{"formula": "MgFePd6", "sg": "P4/mmm, No. 123", "xc": "PET-OMat-S (machine-learned potential)", "ΔE_f [eV/atom]": -0.30}
{"formula": "ordered Hg0.6Zn0.4S", "sg": "I-4m2, No. 119", "xc": "MACE-MPA-0 (machine-learned potential)", "volume per atom [Å³/atom]": 24.1}
{"formula": "ordered BaPdSe0.5S1.5", "sg": "C2, No. 5", "xc": "HSE06", "E − E(Pm ordering) [meV atom⁻¹]": -1.852}
{"formula": "Ta2Co", "sg": "I4/mcm, No. 140", "case": "+1% (110) biaxial strain", "xc": "PET-MAD-S 1.6 (machine-learned potential)", "volume per atom [Å³/atom]": 15.5, "experiment": "unstrained Ta2Co (I4/mcm): volume = 15.49 Å³/atom (diffraction)"}
{"formula": "Nb2CSe2", "sg": "R-3m, No. 166", "case": "relaxed from C2/m", "xc": "MACE-MPA-0 (machine-learned potential)", "remark": "doubtful: it includes the strain energy of another functional's geometry", "total energy with respect to the P-3m1 structure [meV atom⁻¹]": 1.17}
{"formula": "KMn2Br7", "sg": "Cmmm", "xc": "r2SCAN", "remark": "not the ground state; doubtful", "largest atomic spin magnetic moment [Bohr magnetons]": 3.907}
{"formula": "SnHg2STe2", "sg": "Imm2, No. 44", "xc": "vdW-DF2", "theoretical VBM–CBM gap [eV]": 0.00}
{"formula": "Ca4NiS6", "sg": "R-3c, No. 167", "xc": "PET-OMAD-S (machine-learned potential)", "lowest Γ-point phonon frequency excluding acoustic modes (imaginary reported as negative) [1/cm]": 47.01}
{"formula": "orthorhombic perovskite strontium stannate", "sg": "Pnma, No. 62", "case": "shear strain of +1.8% between the [001] and [010] directions", "xc": "r2SCAN+D3(BJ)-ATM", "m_e* [m₀]": 0.36}
{"formula": "Y2ScRu9", "sg": "R-3m, No. 166", "case": "lattice parameters set to Y2ScFe9 values", "xc": "r2SCAN", "total magnetic moment per atom [μ_B/atom]": 0.18}
{"formula": "Ni6Cu2Zn", "sg": "Fmmm, No. 69", "xc": "r2SCAN+rVV10", "ΔE_f [eV/atom]": -0.02}
{"formula": "Li2LaYS4", "sg": "I-4m2, No. 119", "xc": "WC", "theoretical direct gap E_g,dir [eV]": 1.971}